Computed values

| crystal | symmetry | case | method | remark | result | experimental value |
|---|---|---|---|---|---|---|
| MgHgO2 | R-3m | - | HSE06 | - | calculated bandgap 3.25 eV | - |
| Sn₄SeTe₃ | R3̄m | - | r2SCAN | - | lowest optical phonon frequency at Γ (imaginary shown as negative) -49.95 1/cm | - |
| SrSnO₃ | Imma | - | r2SCAN+D3(BJ)-ATM | - | average volume per atom 13.2 Å³/atom | SrSnO3 (Pnma): volume 13.07 Å³/atom (diffraction) |
| Al4AsS3 | I4/mmm | +3.6% uniaxial strain along [001], other dimensions held | TM | - | electronic density of states near the Fermi level (within about 0.2 eV) 0.325 states/eV per atom; E_strain 9.382 meV per atom; applied uniaxial stress (σ > 0 for tension) 4.619 GPa | - |
| TiMoHfC₃ | P3m1 | - | r2SCAN | - | lowest optical phonon frequency at Γ (imaginary shown as negative) 56.22 1/cm | - |
| La₄GeP | P4/mmm | - | PBEsol | - | elastic stiffness constant C33 80.18 GPa; elastic stiffness constant C44 14.06 GPa; isotropically averaged Drude plasma energy 3.147 eV; in-plane Drude plasma frequency 3.172 eV; c-axis Drude plasma frequency 3.095 eV; ⟨ρλ⟩ (orientational average) 19.35 10⁻¹⁶ Ω m² | - |
| MgCd₃SeTeS₂ | Amm2 | - | r2SCAN | - | hole conductivity effective mass (directional harmonic mean) 0.409 m0; max. Γ phonon freq. (computed cell) 337.4 1/cm; alloy formation enthalpy from the Amm2 parent compounds MgCd₃SeTe₃ and MgCd₃SeS₃ 28.05 meV per atom | - |
| Nb₇Au | P4/mmm | - | MACE-MPA-0 (machine-learned potential) | - | compression modulus 179 GPa | - |
| RhPd | P6̄m2 | at the lattice parameters of PtPd | HSE06 | - | net magnetic moment μ 0.99 Bohr magnetons per atom | - |
| MoPtAl₂ | P4/mmm | under biaxial strain of -2% in the (001) plane | r2SCAN | - | length of lattice vector a 4.084 Å; c lattice constant 3.481 Å; ρ_calc 9.870 g/cm^3; average nearest-neighbor distance ⟨d_NN⟩ 2.683 Å; shortest Pt–neighbor distance in the first coordination shell 2.683 Å; maximum first-shell bond length around platinum 3.481 Å | - |
| CaAuZn₂Si | I4mm | - | HSE06 | - | average volume per atom 19.1 Å³/atom | - |
| Rb2HfCl4Br2 | I4/m | - | DD-RSH-CAM | - | calculated lowest direct bandgap 7.094 eV | - |
| RuIrGa2 | P4/mmm | - | LAK | - | electronic density of states near the Fermi level (within about 0.2 eV) 0.283 states/eV per atom | - |
| Ti₄Pt₄In₂BiSb | I4̄ | - | DD-r2SCANH+SOC | - | calculated lowest direct bandgap 1.058 eV | - |
| In₅AlAs₆ | R3 | - | PBE0 | - | average volume per atom 27.4 Å³/atom | - |
| Zr₃W₃Ge₂Si | P6̄2m | - | HSE06 | - | average volume per atom 17.0 Å³/atom | - |
| B3 BeS | - | under biaxial strain of -2% in the (111) plane | r2SCAN | - | length of lattice vector a 4.821 Å; ρ_calc 2.437 g/cm^3; average nearest-neighbor distance ⟨d_NN⟩ 2.080 Å; shortest Be–neighbor distance in the first coordination shell 2.080 Å; maximum first-shell bond length around beryllium 2.109 Å; lattice strain Δd/d_0 of the (111) planes 0.763 % | unstrained BeS (cubic, F-43m): density 2.36 g/cm³ (298 K); unstrained BeS (sphalerite, F-43m): a = 4.865 Å (298 K) |
| LiSr₂NTe | P4/mmm | at the lattice parameters of LiCa₂NTe | optB86b-vdW | - | electronic density of states near the Fermi level (within about 0.2 eV) 0.159 states/eV per atom | - |
| Ga₃AlN₂As₂ | P3m1 | - | HSE06 | - | calculated bandgap 0.00 eV | - |
| Na2ThAs2 | P-3m1 | +2.4% biaxial strain in the (11-20) plane | HSE06 | - | average volume per atom 27.3 Å³/atom | - |
| Hf2TaN2 | R-3m | - | OFR2 | - | average volume per atom 13.2 Å³/atom | - |
| SrBePH | P3m1 | at the lattice parameters of CaBePH | HSEsol | - | calculated lowest direct bandgap 3.035 eV | - |
| Y₂SeH₄ | R3̄m | - | r2SCAN | - | average volume per atom 12.6 Å³/atom | - |
| InGa₃AsSb₃ | Pm | - | r2SCAN+D3(BJ) | - | E_f -0.22 eV per atom | - |
| CaCuBiTe₃ | P2₁/m | - | PET-OMat-S (machine-learned potential) | - | lowest optical phonon frequency at Γ (imaginary shown as negative) 30.07 1/cm | - |
| NiAu₂Zn | P4mm | - | PBEsol | without LO-TO splitting | top zone-centre optical mode 224 1/cm | - |
| Rb₅NaO₂Te | P4/mmm | - | HSE06 | - | average volume per atom 35.8 Å³/atom | - |
| RbAgH₂I₄ | I222 | - | HISS | - | average volume per atom 35.3 Å³/atom | - |
| HfZn2Ga | F222 | - | r2SCAN | - | electronic density of states near the Fermi level (within about 0.4 eV) 0.615 states/eV per atom; max. Γ phonon freq. (computed cell) 196.1 1/cm | - |
| Ca2Zn3 | P-3m1 | - | vdW-DF-cx | - | lowest optical phonon frequency at Γ (imaginary shown as negative) 85.44 1/cm | - |
| YLuAl₂ | P4/mmm | - | PET-OMat-S (machine-learned potential) | - | average volume per atom 22.5 Å³/atom | - |
| V₃Zn₆Al₂Ga | C2/m | at 6 gigapascals | r2SCAN | - | length of lattice vector a 9.263 Å; b lattice parameter 5.253 Å; c lattice constant 6.495 Å; ρ_calc 7.031 g/cm^3; average nearest-neighbor distance ⟨d_NN⟩ 2.620 Å; shortest Ga–neighbor distance in the first coordination shell 2.615 Å | - |